{"compound": "HgSr2B2O6", "space_group": "R-3m", "method": "DFT (r2SCAN)", "unit-cell edge length a [Å]": 5.266, "cell parameter along the c axis [Å]": 18.07, "volumetric mass density [g/cc]": 5.663, "average nearest-neighbour interatomic distance [Å]": 1.709, "smallest first-neighbour distance of boron [Å]": 1.383, "longest B–neighbour distance in the first coordination sphere [Å]": 1.383}
{"compound": "Sr3V2O8", "space_group": "R-3m", "system": "+1.2% uniaxial strain along [0001]", "method": "DFT (PBEsol)", "unit-cell edge length a [Å]": 5.557, "cell parameter along the c axis [Å]": 20.29, "volumetric mass density [g/cc]": 4.524, "average nearest-neighbour interatomic distance [Å]": 1.889, "smallest first-neighbour distance of vanadium [Å]": 1.701, "longest V–neighbour distance in the first coordination sphere [Å]": 1.716, "experiment": "unstrained Sr3V2O8 (R-3m): a = 5.62, c = 20.113 Å (powder, 295 K, X-ray diffraction)"}
{"compound": "VHfO4", "space_group": "Pmmn", "system": "P = 8 GPa", "method": "DFT (PBEsol)", "unit-cell edge length a [Å]": 3.433, "length of lattice vector b [Å]": 3.387, "cell parameter along the c axis [Å]": 9.901, "volumetric mass density [g/cc]": 8.463, "average nearest-neighbour interatomic distance [Å]": 1.965, "average of the 8 shortest interatomic distances from the V site [Å]": 2.084}
{"compound": "Co5Ir5Ru2", "space_group": "P3m1", "system": "-2.25% biaxial strain parallel to (0001)", "method": "DFT (PBEsol)", "unit-cell edge length a [Å]": 2.597, "cell parameter along the c axis [Å]": 25.11, "volumetric mass density [g/cc]": 16.50, "average nearest-neighbour interatomic distance [Å]": 2.524, "smallest first-neighbour distance of iridium [Å]": 2.556, "longest Ir–neighbour distance in the first coordination sphere [Å]": 2.731}
{"compound": "Cd2SSe", "space_group": "P4/mmm", "method": "DFT-LDA", "unit-cell edge length a [Å]": 3.863, "cell parameter along the c axis [Å]": 5.473, "volumetric mass density [g/cc]": 6.828, "average nearest-neighbour interatomic distance [Å]": 2.732, "smallest first-neighbour distance of cadmium [Å]": 2.732, "longest Cd–neighbour distance in the first coordination sphere [Å]": 2.737}
{"compound": "In4AuNi7", "space_group": "P-6m2", "system": "P = 8 GPa", "method": "DFT (PBEsol)", "unit-cell edge length a [Å]": 4.269, "cell parameter along the c axis [Å]": 10.35, "volumetric mass density [g/cc]": 10.85, "average nearest-neighbour interatomic distance [Å]": 2.484}
{"compound": "AlGa3As4", "space_group": "P3m1", "system": "+0.75% strain applied along the [0001] axis", "method": "DFT (PBEsol)", "unit-cell edge length a [Å]": 4.006, "cell parameter along the c axis [Å]": 13.30, "volumetric mass density [g/cc]": 4.813, "average nearest-neighbour interatomic distance [Å]": 2.462, "smallest first-neighbour distance of aluminum [Å]": 2.458, "longest Al–neighbour distance in the first coordination sphere [Å]": 2.482}
{"compound": "ScLuY2O6", "space_group": "P-6m2", "method": "DFT (PBEsol)", "unit-cell edge length a [Å]": 3.599, "cell parameter along the c axis [Å]": 12.38, "volumetric mass density [g/cc]": 5.904, "average nearest-neighbour interatomic distance [Å]": 2.130}
{"compound": "Pt3Co3C", "space_group": "Fd-3m", "method": "DFT (PBE)", "unit-cell edge length a [Å]": 11.19}
{"compound": "Ti2LaCaO6", "space_group": "Fm-3m", "method": "DFT (PBE)", "unit-cell edge length a [Å]": 7.850, "volumetric mass density [g/cc]": 5.090, "average nearest-neighbour interatomic distance [Å]": 2.125, "smallest first-neighbour distance of oxygen [Å]": 1.963, "longest O–neighbour distance in the first coordination sphere [Å]": 1.963}
{"compound": "SnSi3", "space_group": "Fmm2", "system": "-1.5% biaxial strain in the (010) plane", "method": "DFT (PBEsol)", "unit-cell edge length a [Å]": 3.961, "length of lattice vector b [Å]": 9.743, "cell parameter along the c axis [Å]": 10.01, "volumetric mass density [g/cc]": 3.490, "average nearest-neighbour interatomic distance [Å]": 2.404, "smallest first-neighbour distance of tin [Å]": 2.526}
{"compound": "RuSbAs", "space_group": "Pmn21", "method": "DFT (PBE)", "unit-cell edge length a [Å]": 3.123, "length of lattice vector b [Å]": 6.499, "cell parameter along the c axis [Å]": 5.751, "volumetric mass density [g/cc]": 8.470, "average nearest-neighbour interatomic distance [Å]": 2.535, "smallest first-neighbour distance of arsenic [Å]": 2.478, "experiment": "RuSbAs (loellingite, Pnnm): density 8.45 g/cm³ (298 K)"}
{"compound": "HgMgTe10", "space_group": "C2/m", "method": "DFT (PBEsol)", "unit-cell edge length a [Å]": 10.88, "length of lattice vector b [Å]": 8.038, "cell parameter along the c axis [Å]": 9.002, "volumetric mass density [g/cc]": 6.557, "average nearest-neighbour interatomic distance [Å]": 2.838, "conventional-cell β [deg]": 105.1}
{"compound": "CdZn4MgO6", "space_group": "P3m1", "system": "+0.8% biaxial strain parallel to (0001)", "method": "DFT (PBE)", "unit-cell edge length a [Å]": 3.356, "cell parameter along the c axis [Å]": 16.12, "volumetric mass density [g/cc]": 5.220, "average nearest-neighbour interatomic distance [Å]": 2.012, "smallest first-neighbour distance of zinc [Å]": 1.983, "longest Zn–neighbour distance in the first coordination sphere [Å]": 2.032}
{"compound": "ZrHfSe4", "space_group": "C2/m", "system": "-2% strain applied along the [100] axis", "method": "PBE+D3(BJ)", "unit-cell edge length a [Å]": 13.45, "length of lattice vector b [Å]": 3.740, "cell parameter along the c axis [Å]": 6.435, "volumetric mass density [g/cc]": 6.753, "average nearest-neighbour interatomic distance [Å]": 2.667, "smallest first-neighbour distance of selenium [Å]": 2.663}
{"compound": "NiCo3Si4", "space_group": "R3", "system": "-0.75% biaxial strain parallel to (0001)", "method": "DFT (PBEsol)", "unit-cell edge length a [Å]": 6.169, "cell parameter along the c axis [Å]": 7.694, "volumetric mass density [g/cc]": 6.834, "average nearest-neighbour interatomic distance [Å]": 2.296, "smallest first-neighbour distance of silicon [Å]": 2.286, "longest Si–neighbour distance in the first coordination sphere [Å]": 2.736}
{"compound": "Pb4Ag4Gd3", "space_group": "C2/m", "method": "PBE+U", "unit-cell edge length a [Å]": 17.33, "length of lattice vector b [Å]": 4.688, "cell parameter along the c axis [Å]": 7.516, "conventional-cell β [deg]": 113.2}
{"compound": "lead tellurite (PbTeO3)", "space_group": "P2_1/m", "system": "+1% strain applied along the [010] axis", "method": "DFT (r2SCAN)", "unit-cell edge length a [Å]": 4.373, "length of lattice vector b [Å]": 5.707, "cell parameter along the c axis [Å]": 7.133, "volumetric mass density [g/cc]": 7.167, "average nearest-neighbour interatomic distance [Å]": 2.003, "smallest first-neighbour distance of lead [Å]": 2.486, "experiment": "unstrained PbTeO3 (monoclinic): density 7.282 g/cm³ (X-ray density)"}
{"compound": "Al3GaAs4", "space_group": "P2/m", "method": "DFT (PBE)", "unit-cell edge length a [Å]": 6.080, "length of lattice vector b [Å]": 3.801, "cell parameter along the c axis [Å]": 6.573, "volumetric mass density [g/cc]": 4.923, "average nearest-neighbour interatomic distance [Å]": 2.646, "conventional-cell β [deg]": 90.32}
{"compound": "TiHfZrSr3O9", "space_group": "Amm2", "system": "-1.5% biaxial strain parallel to (100)", "method": "DFT (r2SCAN)", "unit-cell edge length a [Å]": 4.100, "length of lattice vector b [Å]": 5.647, "cell parameter along the c axis [Å]": 16.99, "volumetric mass density [g/cc]": 6.117, "average nearest-neighbour interatomic distance [Å]": 2.123, "smallest first-neighbour distance of titanium [Å]": 1.913}
{"compound": "PbZrS3", "space_group": "P4mm", "method": "DFT (PBE)", "unit-cell edge length a [Å]": 4.898, "cell parameter along the c axis [Å]": 5.663, "volumetric mass density [g/cc]": 4.823, "average nearest-neighbour interatomic distance [Å]": 2.529}
{"compound": "CoMnF4", "space_group": "Cmmm", "system": "+0.8% strain applied along the [100] axis", "method": "DFT (PBEsol)", "unit-cell edge length a [Å]": 6.760, "length of lattice vector b [Å]": 6.710, "cell parameter along the c axis [Å]": 3.198, "volumetric mass density [g/cc]": 4.347, "average nearest-neighbour interatomic distance [Å]": 2.033, "smallest first-neighbour distance of fluorine [Å]": 2.009}
{"compound": "MgSnCdO3", "space_group": "P4mm", "system": "P = 4 GPa", "method": "PBE+D3(BJ)", "unit-cell edge length a [Å]": 3.923, "cell parameter along the c axis [Å]": 10.38, "volumetric mass density [g/cc]": 6.310, "average nearest-neighbour interatomic distance [Å]": 2.109, "smallest first-neighbour distance of oxygen [Å]": 1.964, "longest O–neighbour distance in the first coordination sphere [Å]": 2.289}
{"compound": "TaMoS3Se", "space_group": "P-3m1", "system": "-1.2% uniaxial strain along [11-20]", "method": "PBE+D3(BJ)", "unit-cell edge length a [Å]": 3.257, "cell parameter along the c axis [Å]": 24.37, "volumetric mass density [g/cc]": 6.760, "average nearest-neighbour interatomic distance [Å]": 2.448, "smallest first-neighbour distance of sulfur [Å]": 2.417, "longest S–neighbour distance in the first coordination sphere [Å]": 2.443}
{"compound": "GeBi2Te4", "space_group": "R-3m", "method": "rev-vdW-DF2", "unit-cell edge length a [Å]": 4.362, "cell parameter along the c axis [Å]": 41.41, "volumetric mass density [g/cc]": 7.306, "average nearest-neighbour interatomic distance [Å]": 3.050, "smallest first-neighbour distance of tellurium [Å]": 3.016, "longest Te–neighbour distance in the first coordination sphere [Å]": 3.273, "experiment": "a = 4.318, c = 41.217 Å (300 K, powder XRD), density 7.54 g/cm³ (hexagonal)"}
{"compound": "TaWGeSi3", "space_group": "P4mm", "method": "DFT (PBEsol)", "unit-cell edge length a [Å]": 3.255, "cell parameter along the c axis [Å]": 8.074, "volumetric mass density [g/cc]": 10.13, "average nearest-neighbour interatomic distance [Å]": 2.640, "smallest first-neighbour distance of tantalum [Å]": 2.659, "longest Ta–neighbour distance in the first coordination sphere [Å]": 2.733}
{"compound": "ZrCo2Si2", "space_group": "I4/mmm", "system": "-2.25% strain applied along the [110] axis", "method": "DFT (PBEsol)", "unit-cell edge length a [Å]": 3.668, "cell parameter along the c axis [Å]": 9.654, "volumetric mass density [g/cc]": 6.784, "average nearest-neighbour interatomic distance [Å]": 2.334, "smallest first-neighbour distance of cobalt [Å]": 2.214, "longest Co–neighbour distance in the first coordination sphere [Å]": 2.214}
{"compound": "MoW2NbSe8", "space_group": "Pmm2", "system": "+1.5% strain applied along the [001] axis", "method": "PBE+D3(BJ)", "unit-cell edge length a [Å]": 3.307, "length of lattice vector b [Å]": 12.60, "cell parameter along the c axis [Å]": 5.834, "volumetric mass density [g/cc]": 8.115, "average nearest-neighbour interatomic distance [Å]": 2.543, "smallest first-neighbour distance of selenium [Å]": 2.536}
{"compound": "Ba2LaSbO6", "space_group": "R-3", "system": "-1% biaxial strain in the (0001) plane", "method": "DFT (PBE)", "unit-cell edge length a [Å]": 6.123, "cell parameter along the c axis [Å]": 15.11, "volumetric mass density [g/cc]": 6.408, "average nearest-neighbour interatomic distance [Å]": 2.202, "smallest first-neighbour distance of barium [Å]": 2.750, "longest Ba–neighbour distance in the first coordination sphere [Å]": 2.750}
{"compound": "NbHfCN", "space_group": "P4/mmm", "system": "+1.5% biaxial strain parallel to (001)", "method": "DFT (PBEsol)", "unit-cell edge length a [Å]": 3.199, "cell parameter along the c axis [Å]": 4.483, "volumetric mass density [g/cc]": 10.77, "average nearest-neighbour interatomic distance [Å]": 2.242, "smallest first-neighbour distance of nitrogen [Å]": 2.242, "longest N–neighbour distance in the first coordination sphere [Å]": 2.262}
{"compound": "Pb6CdZnSe8", "space_group": "P2/m", "system": "+1.5% biaxial strain in the (001) plane", "method": "DFT (PBE)", "unit-cell edge length a [Å]": 7.447, "length of lattice vector b [Å]": 4.414, "cell parameter along the c axis [Å]": 14.26, "volumetric mass density [g/cc]": 7.464, "average nearest-neighbour interatomic distance [Å]": 2.826, "smallest first-neighbour distance of zinc [Å]": 2.455}
{"compound": "RuNb3CN2", "space_group": "I4mm", "system": "P = 6 GPa", "method": "DFT (PBE)", "unit-cell edge length a [Å]": 4.367, "cell parameter along the c axis [Å]": 8.525, "volumetric mass density [g/cc]": 8.577, "average nearest-neighbour interatomic distance [Å]": 2.138}